First-principles data

According to harmonic phonons (r2SCAN+U+rVV10, with PBEsol+U's Born charges), WCl3 (P63/mcm, no. 193) has a lowest optical phonon at Γ (negative if imaginary) by r2SCAN+U of 79 cm⁻¹, a highest phonon at Γ without the LO shift by r2SCAN+U of 323 cm⁻¹, a lowest phonon among the waves that double the cell (negative if imaginary) by r2SCAN+U of 9 cm⁻¹, a most imaginary phonon (negative, or 0 if there is none) by r2SCAN+U of 0 cm⁻¹, a top of the phonon spectrum by r2SCAN+U of 331 cm⁻¹ and a mean phonon frequency by r2SCAN+U of 185 cm⁻¹.
At the harmonic phonons (r2SCAN+U, with PBEsol+U's Born charges) level, KCoMn2O6 (P-31m) shows a lowest optical phonon at Γ (negative if imaginary) by r2SCAN+U of 73 cm⁻¹, a highest phonon at Γ without the LO shift by r2SCAN+U of 651 cm⁻¹, a lowest phonon among the waves that double the cell (negative if imaginary) by r2SCAN+U of 27 cm⁻¹, a most imaginary phonon (negative, or 0 if there is none) by r2SCAN+U of 0 cm⁻¹, a top of the phonon spectrum by r2SCAN+U of 682 cm⁻¹ and a mean phonon frequency by r2SCAN+U of 417 cm⁻¹.
At the harmonic phonons (r2SCAN+U, with PBEsol+U's Born charges) level, Li2VO3 (C2/m) shows a lowest optical phonon at Γ (negative if imaginary) by r2SCAN+U of 170 cm⁻¹, a highest phonon at Γ without the LO shift by r2SCAN+U of 666 cm⁻¹, a lowest phonon among the waves that double the cell (negative if imaginary) by r2SCAN+U of 96 cm⁻¹, a most imaginary phonon (negative, or 0 if there is none) by r2SCAN+U of 0 cm⁻¹, a top of the phonon spectrum by r2SCAN+U of 789 cm⁻¹ and a mean phonon frequency by r2SCAN+U of 393 cm⁻¹.
At the harmonic phonons (r2SCAN+U, with PBEsol+U's Born charges) level, Fe2O3 (C2/c, no. 15) (element: Fe) shows a lowest optical phonon at Γ (negative if imaginary) by r2SCAN+U of 100 cm⁻¹, a highest phonon at Γ without the LO shift by r2SCAN+U of 721 cm⁻¹, a lowest phonon among the waves that double the cell (negative if imaginary) by r2SCAN+U of 72 cm⁻¹, a most imaginary phonon (negative, or 0 if there is none) by r2SCAN+U of 0 cm⁻¹, a top of the phonon spectrum by r2SCAN+U of 754 cm⁻¹ and a mean phonon frequency by r2SCAN+U of 366 cm⁻¹. Experimentally, Fe2O3 (corundum-type alpha, R-3c) has a highest zone-centre phonon of 610 cm⁻¹ (powder, Raman spectroscopy).
According to r2SCAN+U, harmonic, Cu3Ta7O19 (P-1) has a lowest optical phonon at Γ (negative if imaginary) by r2SCAN+U of -21 cm⁻¹, a highest phonon at Γ without the LO shift by r2SCAN+U of 946 cm⁻¹, a lowest phonon among the waves that double the cell (negative if imaginary) by r2SCAN+U of -12 cm⁻¹, a most imaginary phonon (negative, or 0 if there is none) by r2SCAN+U of -21 cm⁻¹ and a top of the phonon spectrum by r2SCAN+U of 1002 cm⁻¹.
According to r2SCAN+U, harmonic, 3R-CuInO2 has a lowest optical phonon at Γ (negative if imaginary) by r2SCAN+U of 121 cm⁻¹, a highest phonon at Γ without the LO shift by r2SCAN+U of 665 cm⁻¹, a lowest phonon among the waves that double the cell (negative if imaginary) by r2SCAN+U of 35 cm⁻¹, a most imaginary phonon (negative, or 0 if there is none) by r2SCAN+U of 0 cm⁻¹, a top of the phonon spectrum by r2SCAN+U of 721 cm⁻¹ and a mean phonon frequency by r2SCAN+U of 310 cm⁻¹. Experimentally, it has a highest zone-centre phonon of 678 cm⁻¹ (3-layer polytype, powder, Raman).
According to harmonic phonons (r2SCAN+U, with PBEsol+U's Born charges), CaCu2O3 (Cmmm, no. 65) (element: Ca) has a lowest optical phonon at Γ (negative if imaginary) by r2SCAN+U of 69 cm⁻¹, a highest phonon at Γ without the LO shift by r2SCAN+U of 637 cm⁻¹, a lowest phonon among the waves that double the cell (negative if imaginary) by r2SCAN+U of -24 cm⁻¹, a most imaginary phonon (negative, or 0 if there is none) by r2SCAN+U of -24 cm⁻¹ and a top of the phonon spectrum by r2SCAN+U of 686 cm⁻¹.
At the r2SCAN+U, harmonic level, KVO3 (Pbcm, no. 57) shows a lowest optical phonon at Γ (negative if imaginary) by r2SCAN+U of 42 cm⁻¹, a highest phonon at Γ without the LO shift by r2SCAN+U of 1001 cm⁻¹, a lowest phonon among the waves that double the cell (negative if imaginary) by r2SCAN+U of 23 cm⁻¹, a most imaginary phonon (negative, or 0 if there is none) by r2SCAN+U of 0 cm⁻¹, a top of the phonon spectrum by r2SCAN+U of 1019 cm⁻¹ and a mean phonon frequency by r2SCAN+U of 354 cm⁻¹.
At the harmonic phonons (r2SCAN+U, with PBEsol+U's Born charges) level, CuNi3O4 (Cmmm, no. 65) shows a lowest optical phonon at Γ (negative if imaginary) by r2SCAN+U of 159 cm⁻¹, a highest phonon at Γ without the LO shift by r2SCAN+U of 541 cm⁻¹, a lowest phonon among the waves that double the cell (negative if imaginary) by r2SCAN+U of 109 cm⁻¹, a most imaginary phonon (negative, or 0 if there is none) by r2SCAN+U of 0 cm⁻¹, a top of the phonon spectrum by r2SCAN+U of 562 cm⁻¹ and a mean phonon frequency by r2SCAN+U of 315 cm⁻¹.
At the r2SCAN+U, harmonic level, VBO4 (P3121, no. 152) (element: V) shows a lowest optical phonon at Γ (negative if imaginary) by r2SCAN+U of 54 cm⁻¹, a highest phonon at Γ without the LO shift by r2SCAN+U of 1116 cm⁻¹, a lowest phonon among the waves that double the cell (negative if imaginary) by r2SCAN+U of 46 cm⁻¹, a most imaginary phonon (negative, or 0 if there is none) by r2SCAN+U of 0 cm⁻¹, a top of the phonon spectrum by r2SCAN+U of 1131 cm⁻¹ and a mean phonon frequency by r2SCAN+U of 532 cm⁻¹.
According to r2SCAN+U, harmonic, V2O5 (P42/m) has a lowest optical phonon at Γ (negative if imaginary) by r2SCAN+U of 90 cm⁻¹, a highest phonon at Γ without the LO shift by r2SCAN+U of 1117 cm⁻¹, a lowest phonon among the waves that double the cell (negative if imaginary) by r2SCAN+U of 57 cm⁻¹, a most imaginary phonon (negative, or 0 if there is none) by r2SCAN+U of 0 cm⁻¹, a top of the phonon spectrum by r2SCAN+U of 1125 cm⁻¹ and a mean phonon frequency by r2SCAN+U of 422 cm⁻¹. Measurements on V2O5 (Pmmn) find a highest zone-centre phonon of 992 cm⁻¹ (Raman spectroscopy).
At the r2SCAN+U, harmonic level, VO(AsO4) (C2) shows a lowest optical phonon at Γ (negative if imaginary) by r2SCAN+U of 90 cm⁻¹, a highest phonon at Γ without the LO shift by r2SCAN+U of 1040 cm⁻¹, a lowest phonon among the waves that double the cell (negative if imaginary) by r2SCAN+U of 44 cm⁻¹, a most imaginary phonon (negative, or 0 if there is none) by r2SCAN+U of 0 cm⁻¹, a top of the phonon spectrum by r2SCAN+U of 1089 cm⁻¹ and a mean phonon frequency by r2SCAN+U of 432 cm⁻¹.